Simulation summary

With HSE06 hybrid DFT, we obtain for a (101)-oriented surface of tetragonal LaCoSb2 (No. 129) (4.0-Å-thick slab) a calculated band-gap energy of 0.00 eV.
With DFT (PBEsol), we obtain for the neutral V_P defect in hexagonal MnMoP2 (No. 194) (32 atoms per supercell) a mean outward displacement of first-shell atoms from the defect site of 0.069 Å and a largest displacement of a host atom of 0.144 Å.
Calculations on Cu substituting for Si in Ir2Si (Pnma) (25% Cu) with DFT-LDA yield a mean density of states in a window of roughly ±0.4 eV centred on EF of 0.632 states/eV per atom.
With r2SCAN meta-GGA, we obtain for the Sb_Si defect (site 2 of 2) in tetragonal MgHgSi2As4 (No. 82) (sublattice concentration 1/16) a lattice constant a of 5.935 Å, a c-axis length of 10.93 Å and a volume change per atom of 1.674 %.
Calculations on the neutral Kr_i defect in trigonal CsCdTlCl6 (No. 149) (27 atoms per supercell) with r2SCAN+rVV10 yield a calculated largest Eg near the Fermi energy of 2.911 eV and a calculated ε(lowest unoccupied) − ε(highest occupied) of 2.911 eV.
Calculations on monoclinic Cu8Li3Zn3 (No. 12) with WC yield a mean density of states in a window of roughly ±0.4 eV centred on EF of 0.277 states/eV per atom.
Calculations on the Ta_Zr defect (next to 1 B and 5 N) in tetragonal Zr5BN4 (No. 87) (sublattice concentration 1/15) with DFT (PBEsol) yield a ΔE_sub of 1.35 eV.
With MACE-MPA-0+D3(BJ) (machine-learned potential), we obtain for the Tl_Al defect in cubic Nb3Al2C (No. 213) (sublattice concentration 1/8) a ΔE_sub of 1.39 eV.
Calculations on the neutral V_Li defect (next to 8 Li) in cubic Li3Tl (No. 225) (32 atoms per supercell) with vdW-DF yield a mean density of states in a window of roughly ±0.4 eV centred on EF of 0.397 states/eV per atom.
With r2SCAN meta-GGA, we obtain for a neutral S vacancy (3-fold site) in Mn4GeS8 (R-3m) (26-atom cell) a mean density of states in a window of roughly ±0.4 eV centred on EF of 0.299 states/eV per atom, a spin polarisation near the Fermi level of 85.79 %, a net spin magnetization integrated over the cell of 30.03 μB and a maximum local spin moment of 4.212 μB.
Calculations on monoclinic SrHOBr (No. 12) with r2SCAN meta-GGA yield a mean atomic volume of 20.8 Å³/atom.
Calculations on a (100)-oriented surface of monoclinic CrRu2 (No. 12) (4.6-Å-thick slab) with v2-sregTM yield a mean density of states in a window of roughly ±0.2 eV centred on EF of 1.252 states/eV per atom.
Calculations on a sheet of HfS2Br2 with DFT (PBEsol) yield an electron affinity (EA) of 4.29 eV.
With r2SCAN meta-GGA, we obtain for monoclinic SrOsO3 (No. 12) a ΔHf of -1.98 eV atom⁻¹.
Calculations on hexagonal Hf3Ir2CuAl3 (No. 189) with PET-OMat-S (machine-learned potential) yield a mean atomic volume of 16.9 Å³/atom.
Calculations on BaCaMnTe3 (Cmcm) with DFT (PBEsol) (remark: not the ground state) yield a maximum local spin moment of 4.200 μB.
With DFT (PBEsol), we obtain for Sc3C2Sb (P63/mmc) a mean density of states in a window of roughly ±0.4 eV centred on EF of 0.532 states/eV per atom.
With vdW-DF, we obtain for a (110)-oriented surface of orthorhombic CoPt3 (No. 47) (6.6-Å-thick slab) (remark: doubtful: it includes the strain energy of another functional's geometry) a surface energy of 1.56 J/m^2.
Calculations on the Rh_Si defect in cubic CaSiO3 perovskite (sublattice concentration 1/8) with BLYP yield a net spin magnetization integrated over the cell of 0.999 μB and a maximum local spin moment of 0.457 μB.
Calculations on a (11-20)-oriented surface of rhombohedral NiTe (No. 160) (20.7-Å-thick slab) with r2SCAN+rVV10+SOC yield a workfunction of 4.74 eV.
Calculations on a (100)-oriented surface of tetragonal Cd4ZnSeTe4 (No. 119) (6.7-Å-thick slab) with HSE06 hybrid DFT yield an ionization potential (IP) of 5.73 eV.
With MACE-MPA-0 (machine-learned potential), we obtain for tetragonal BaFe2As2 (I4/mmm) a mean atomic volume of 19.6 Å³/atom. In the lab, BaFe2As2 (I4/mmm) shows a volume of 20.43 Å³/atom (293 K, diffraction).
Calculations on trigonal Al4N3P (No. 156) with PET-MAD-S 1.6 (machine-learned potential) yield a mean atomic volume of 12.4 Å³/atom.
Calculations on the neutral V_Pd defect (9-fold site) in triclinic SrPd2Bi2 (No. 2) (supercell size: 30 atoms, reference: pure elements) with DFT (PBEsol) yield a defect formation energy of 0.85 eV.